## AlTaSe4 in P2/m
rev-vdW-DF2 results
DOS near E_F (about ±0.2 eV): 0.199 states/eV per atom

## Pt3CuAl4 in Pmmm
PBEsol results
mean atomic volume: 14.0 Å^3/atom

## Ti3VC3 in Cmcm
PBEsol results
mean atomic volume: 10.9 Å^3/atom

## C16H6S6 in C2/c, external pressure of 0.5 GPa
rVV10 results
conduction-band effective mass: 2.62 m0

## HfPtSSe3 in Cm
PET-OMAD-S+D3(BJ) (machine-learned potential) results
bulk modulus: 57 GPa

## MgAu5Ag2 in I4/mmm
EAM (force field) results
mean atomic volume: 17.2 Å^3/atom

## Co2CuAl3 in P4/mmm
BEEF-vdW results
mean atomic volume: 12.2 Å^3/atom

## PbMnMgF6 in P312
PET-OMat-S (machine-learned potential) results
mean atomic volume: 15.3 Å^3/atom

## gamma-gallium selenide in R3m, external pressure of 4.5 GPa
PET-OMAD-S+D3(BJ) (machine-learned potential) results
mean atomic volume: 20.9 Å^3/atom
expt.: GaSe (P63/mmc) at ambient pressure: volume 24.24 Å³/atom (diffraction)

## Mo4TiSSe9 in P3m1
r2SCAN+rVV10 results
frequency of the lowest Γ-point optical mode (negative values denote imaginary frequencies): 14.69 1/cm

## VFe2Al in Fm-3m, -0.5% biaxial strain in the (001) plane
AM05 results
DOS near E_F (about ±0.2 eV): 0.117 states/eV per atom

## InGaSSe in R3m, ε_biax = +1.6% in the (0001) plane
GW (G0W0@r2SCAN) results
theoretical minimum direct energy gap: 1.424 eV

## BaSrHgSn in F-43m
BEEF-vdW results
mean atomic volume: 36.5 Å^3/atom

## KInI3 in R-3
SevenNet-l3i5 (machine-learned potential) results
ΔE_f: -1.01 eV per atom

## Sr6SiGeO2 in P4/mmm
HSE06 results
frequency of the lowest Γ-point optical mode (negative values denote imaginary frequencies): 55.53 1/cm

## ZrRuCoIn in F-43m
HSE06 results
frequency of the lowest Γ-point optical mode (negative values denote imaginary frequencies): 193.6 1/cm